Calculated properties

1. AgF2 (P2_1/c, No. 14): PET-OMat-S (machine-learned potential) cell volume per atom 15.9 Å^3/atom [experiment: AgF2 (Pbca): volume = 13.59 Å³/atom (diffraction)]